{"compound": "Sr2Ga2O5", "space_group": "Pbca", "system": "pH: 7", "method": "a Pourbaix diagram (r2SCAN, with tabulated energies of ions and oxides)", "ΔG_pbx (pH 7, 1.23 V) [eV/atom]": 0.33, "proportion of atoms other than O and H forming aqueous or gaseous species at 1.23 V and pH 7 [%]": 50, "volume of O-bearing solid corrosion products normalized to the volume of material consumed (pH 7, 1.23 V)": 0.4}
{"compound": "BBiO3", "space_group": "P21/c", "system": "pH: 7", "method": "a Pourbaix diagram (r2SCAN+D3, with tabulated energies of ions and oxides)", "ΔG_pbx (pH 7, 1.23 V) [eV/atom]": 0.05, "proportion of atoms other than O and H forming aqueous or gaseous species at 1.23 V and pH 7 [%]": 50, "volume of O-bearing solid corrosion products normalized to the volume of material consumed (pH 7, 1.23 V)": 0.7}
{"compound": "olivine LiMgO4P", "system": "pH: 7", "method": "a Pourbaix diagram (r2SCAN, with tabulated energies of ions and oxides)", "ΔG_pbx (pH 7, 1.23 V) [eV/atom]": 0.10, "proportion of atoms other than O and H forming aqueous or gaseous species at 1.23 V and pH 7 [%]": 100, "volume of O-bearing solid corrosion products normalized to the volume of material consumed (pH 7, 1.23 V)": 0.0}
{"compound": "chalcopyrite GeP2Zn", "space_group": "I-42d", "system": "pH: 7", "method": "a Pourbaix diagram (r2SCAN, with tabulated energies of ions and oxides)", "ΔG_pbx (pH 7, 1.23 V) [eV/atom]": 6.34, "proportion of atoms other than O and H forming aqueous or gaseous species at 1.23 V and pH 7 [%]": 100, "volume of O-bearing solid corrosion products normalized to the volume of material consumed (pH 7, 1.23 V)": 0.0}